Within r²SCAN, Pr2ZrTiAs2 in P-4m2 is found to have an atomic volume of 23.3 Å^3/atom.

Within r2SCAN+U, CoCs3F6 in I4/m (spin polarisation off) is found to have an atomic volume of 19.9 Å^3/atom.

C2N2Ti3V in I4/mmm was studied in r²SCAN, where its atomic volume equals 9.5 Å^3/atom.

Within HSE06, HgO2Si in Fd-3m is found to have an atomic volume of 13.7 Å^3/atom.

Within r2SCAN+rVV10, HgSnPo in P4/nmm is found to have an atomic volume of 31.2 Å^3/atom.

Mo3PdRu4 in P-6m2 was studied in r²SCAN, where its atomic volume equals 14.4 Å^3/atom.

Te6Th2U in Immm was studied in PBE, where its atomic volume equals 32.6 Å^3/atom.

Ba2YMoO6 in C2/m was studied in r2SCAN+U, where its atomic volume equals 14.9 Å^3/atom.

MgMoV2 in Fm-3m was studied in r²SCAN, where its atomic volume equals 15.6 Å^3/atom.

B2CU3 in P3m1 was studied in r²SCAN, where its atomic volume equals 13.7 Å^3/atom.

When Cu2WO4 (P1) is measured, the volume is 12.58 Å³/atom (diffraction). Cu2WO4 in I41/a was studied in r²SCAN, where its atomic volume equals 21.1 Å^3/atom.

Within PBEsol, HfNi9Ti2 in P63/mmc is found to have an atomic volume of 11.7 Å^3/atom.